Computed values

TiTaSi₄ (space group F222), 16 GPa by DFT-PBE -> average volume per atom 13.3 Å3/atom
MnNiPO₅ (space group C2/c) by PBE+U -> a 7.869 Å, unit-cell parameter b 7.515 Å, cell parameter along the c axis 7.066 Å, conventional unit-cell parameter β 120.5 degrees
Co5Cu3 (space group P-6m2), -1.2% biaxial strain in the (0001) plane by DFT-PBE -> total magnetic moment per atom 1.02 μB per atom
TiO₂ (space group Fd3̄m) by LAK -> average volume per atom 24.9 Å3/atom [experimental value: TiO2 (P42/mnm): volume 10.41 Å³/atom (diffraction)]
RbTlCrF₆ (space group Imma) by PBE+U -> largest on-site spin moment 2.890 μ_B
TiTaAlC (space group P3̄m1), +3% (0001) biaxial strain by rev-vdW-DF2 -> calculated bandgap 0.00 eV
Al₂NP (space group P3m1), -0.5% (0001) biaxial strain by DFT-PBEsol -> lowest zone-centre optic mode frequency (negative when imaginary) 141.2 cm⁻¹
Mn2Fe2PtNi5 (space group P4mm), -0.5% uniaxial strain along [001] by r2SCAN+rVV10 -> average volume per atom 11.9 Å3/atom
Ti₅Ge₃ (space group P6₃/mcm), +1% (0001) biaxial strain by DFT-PBEsol -> average volume per atom 15.9 Å3/atom [experimental value: unstrained Ti5Ge3 (P63/mcm): volume 16.06 Å³/atom (diffraction)]
IrCo₅ (space group Amm2), 6 GPa by DFT-PBEsol -> total magnetic moment per atom 1.32 μB per atom
CoBC (space group P6̄m2), 3 GPa by DFT-PBE -> total magnetic moment per atom 0.54 μB per atom
Mo2N (space group I41/amd), +1.2% biaxial strain in the (001) plane by DFT-PBEsol -> average volume per atom 11.9 Å3/atom [experimental value: unstrained Mo2N (I41/amd): volume 11.76 Å³/atom (diffraction)]